RbErS2 (R-3m): theory against experiment

### Volume
| source | value | notes |
|---|---|---|
| DFT (PBEsol) | 26.12 Å³/atom | calculated |
| MACE-MPA-0+D3(BJ) (machine-learned potential) | 26.2 Å³/atom | calculated |
| SevenNet-0 (machine-learned potential) | 27.25 Å³/atom | calculated |
| r2SCAN+rVV10 | 26.31 Å³/atom | calculated |
| r2SCAN meta-GGA | 26.72 Å³/atom | calculated |
| lab | 26.67 Å³/atom | 293 K, diffraction |

### Lattice constant a
| source | value | notes |
|---|---|---|
| DFT (PBEsol) | 4.005 Å | calculated |
| lab | 4.026 Å | 293 K, diffraction |

### Lattice constant c
| source | value | notes |
|---|---|---|
| DFT (PBEsol) | 22.55 Å | calculated |
| lab | 22.802 Å | - |